Calculated properties

formula & space group & case & functional & remark & longitudinal sound speed in the polycrystalline material [km s⁻¹] & transverse elastic wave velocity in the polycrystal [km s⁻¹] & Debye temperature derived from elastic moduli [K] & experiment \\
\hline
R8 germanium & R$\bar{3}$, #148 & - & PBE & - & 4.402 & 2.658 & 314.0 & Ge (Fd-3m): longitudinal speed of sound = 5.41 km/s, transverse speed of sound = 3.1 km/s (293 K); Ge (phase not stated): Debye temperature = 366 K (1 to 4 K, calorimetric) \\
V6AlIn & Pm-3 & - & SevenNet-l3i5 (machine-learned potential) & - & 5.287 & 2.046 & 280.9 & - \\
AlGa$_2$As$_3$ & C222$_1$, #20 & - & GFN1-xTB (tight binding) & - & 4.566 & 2.476 & 288.4 & - \\
double perovskite Ba$_2$MgTeO$_6$ & - & - & SevenNet-l3i5 (machine-learned potential) & - & 5.697 & 3.399 & 465.1 & - \\
W$_3$Sb$_7$ & Im$\bar{3}$m, #229 & - & SevenNet-0 (machine-learned potential) & - & 3.945 & 1.713 & 204.4 & - \\
Ni$_7$Ti$_4$Ge$_6$ & Im$\bar{3}$m, #229 & - & PET-OMat-S (machine-learned potential) & - & 5.547 & 2.782 & 390.1 & - \\
tantalum(III) nitride (TaN) & P6$_3$/mmc, #194 & - & r2SCAN & - & 6.470 & 3.748 & 561.3 & - \\
BaSrHf2O6 & Fm-3m & - & MACE-MPA-0+D3(BJ) (machine-learned potential) & - & 6.218 & 3.605 & 490.6 & - \\
cubic barium metastannate & - & - & rigid-ion Morse (force field) & - & 6.207 & 3.581 & 490.7 & longitudinal speed of sound = 6150 m/s, or 6.15 km/s (cubic, single crystal, 298 K, flux-grown), transverse speed of sound = 3814 m/s (ceramic, 95% dense, ultrasonic pulse-echo), Debye temperature = 497 K (cubic, single crystal, calorimetric, undoped, flux-grown, specific heat) \\
cubic dimagnesium stannide & - & - & LDA & doubtful & 4.944 & 2.958 & 335.0 & Debye temperature = 340 K (from elastic constants, from measured elastic constants) \\
cubic strontium titanium oxide & Pm$\bar{3}$m, #221 & - & SevenNet-0 (machine-learned potential) & - & 7.756 & 4.463 & 639.8 & longitudinal speed of sound = 8.03 km/s (perovskite, isotropic aggregate), transverse speed of sound = 4.778 km/s (perovskite, 298 K, Hill average of single-crystal elastic constants, ultrasonic pulse), Debye temperature = 490 K \\
rock salt zinc telluride & Fm$\bar{3}$m, #225 & - & PBEsol & - & 3.733 & 1.881 & 222.5 & ZnTe (F-43m): longitudinal speed of sound = 3.8 km/s (298 K), Debye temperature = 223.2 K (0 K value from elastic constants) \\
WTaFe2 & Fm-3m & - & EAM (force field) & - & 4.807 & 2.370 & 331.2 & - \\
AlInPd & F$\bar{4}$3m, #216 & - & SevenNet-0 (machine-learned potential) & - & 3.966 & 1.369 & 170.7 & - \\
MgS & F-43m & - & PET-OMat-S (machine-learned potential) & - & 6.340 & 3.110 & 365.1 & - \\
palladium (Pd) & - & - & GFN1-xTB (tight binding) & - & 3.864 & 1.064 & 144.0 & longitudinal speed of sound = 4540 m/s (fcc, 293 K), transverse speed of sound = 1900 m/s (fcc), Debye temperature = 275 K (from elastic constants, elastic constants extrapolated to 0 K) \\
half-Heusler BiNiY & - & - & PET-OMat-S (machine-learned potential) & - & 4.160 & 2.437 & 283.9 & - \\
rock salt hafnium(IV) carbide & - & at 3 GPa & PET-OMAD-S (machine-learned potential) & - & 5.953 & 3.566 & 511.8 & HfC (Fm-3m) at ambient pressure: Debye temperature = 553 K (from elastic constants, per gram-atom basis, average or preferred value) \\
calcium digermanide (CaGe$_2$) & I4/mmm, #139 & - & LDA & - & 4.152 & 2.016 & 245.1 & - \\
wurtzite SiGe & P63mc & - & PBEsol & - & 6.317 & 3.801 & 452.3 & - \\
CaF2-type In$_2$Au & - & - & SevenNet-0 (machine-learned potential) & - & 2.480 & 0.953 & 110.1 & Debye temperature = 187 K \\
germanium(II) selenide (GeSe) & P6$_3$/mmc, #194 & - & LDA & - & 4.321 & 2.377 & 283.8 & - \\
copper (Cu) & - & - & WC & doubtful & 5.243 & 2.538 & 378.4 & longitudinal speed of sound = 4759 m/s (293 K), transverse speed of sound = 2.26 km/s (polycrystal, 293 K), Debye temperature = 315 K (fcc, mean value) \\
fluorite-type cobalt disilicide & - & - & GFN1-xTB (tight binding) & - & 7.045 & 3.046 & 428.4 & Debye temperature = 520 K (calorimetric, low-temperature specific heat) \\